DFT results

Ti3Pt4 intermetallic (space group R-3) was studied in DFT-r2SCAN, where its magnetization M equals 0.0 μB per atom.

Cs2PdBr5 (space group I4/mmm) (element: Br) was studied in DFT-r2SCAN, where its Vzz(Br) equals 54.13 10²¹ V/m², its asymmetry parameter of the electric field gradient at the bromine site equals 0.00, its ⁷⁹Br NQCC equals 404.0 MHz and its ⁷⁹Br NQR frequency equals 202.0 MHz.

Within r2SCAN+U, Mn5H2F8 (space group I41md) is found to have a density ρ of 3.73 g/cm³ and an energy above the lowest-energy combination of other phases of 33 meV atom⁻¹.

FrRa2SbBr2 (space group P-3m1) was studied in r2SCAN+rVV10, harmonic, where its min ω_opt(Γ) (r2SCAN, < 0 if imaginary) equals 31 cm^-1, its highest Γ-point phonon frequency without LO-TO splitting (r2SCAN) equals 115 cm^-1, its lowest r2SCAN phonon frequency at zone-boundary points q = G/2 (negative if imaginary) equals 17 cm^-1, its largest imaginary phonon frequency (r2SCAN, given as negative, 0 if none) equals 0 cm^-1, its highest phonon frequency calculated with r2SCAN equals 127 cm^-1 and its average phonon frequency (r2SCAN) equals 64 cm^-1.

rubidium sodium copper chloride (Rb2NaCuCl6) (space group Fm-3m) was studied in DFT-HSE06, where its max. atomic moment equals 0.87 Bohr magnetons, its μ_0M_s equals 0.00 T and its energy of the lowest non-ferromagnetic order relative to the ferromagnetic state equals -15 meV per magnetic atom.

Within r2SCAN linear response, mean field, potassium iron zinc phosphide (KFeZnP2) (space group Cccm) is found to have a linear-response MFA antiferromagnetic transition temperature T_N of 2127 K.

potassium aluminum silicide (KAlSi) (space group P4/nmm) was studied in DFT-r2SCAN, where its density ρ equals 2.09 g/cm³, its energy above the lowest-energy combination of other phases equals -60 meV atom⁻¹, its cohesive energy equals 3.19 eV per atom and its N(EF) equals 0.15 per eV per atom.

La(SO4)I (space group P-1) was studied in BEEF-vdW, where its enthalpy of formation equals -2.0 eV per atom.

thallium nickel vanadium chloride (Tl2NiVCl6) (space group Fm-3m) was studied in r2SCAN+rVV10, where its bulk modulus K equals 48 GPa.

AlAsO4 (space group I41md) was studied in derived from r2SCAN and from AFQMC on cohesion (with the RPA's size correction), where its cohesive energy per unit volume (AFQMC) equals 0.576 eV/Å³.

Within DFT-r2SCAN, LiCaCu2P2 (space group P-3m1) is found to have a bulk modulus K of 84 GPa.

thallium lutetium sulfide (TlLuS2) (space group R-3m) was studied in HSE06 with spin-orbit coupling, where its minimum direct gap minus fundamental gap from HSE06 with spin-orbit coupling equals 1.55 eV and its HSE06 energy gap without minus with spin-orbit interaction equals 0.15 eV.

Within DFT-HSE06, potassium phosphide (K3P7) (space group P31m) is found to have a theoretical smallest valence-to-conduction band separation at the same k-point of 2.33 eV.

Within r2SCAN+U, MnFe4O8 (space group C2/m) is found to have an enthalpy of formation of -1.6 eV per atom.

In the lab, YTaO4 (C2/c) shows a formation enthalpy of -2067 kJ/mol (powder, 298 K, oxide melt solution calorimetry). Within r2SCANh, M-type YTaO4 is found to have an enthalpy of formation of -3.6 eV per atom.

wurtzite-derived BeCN2 was studied in DD-RSH-CAM, where its theoretical bandgap equals 7.8 eV.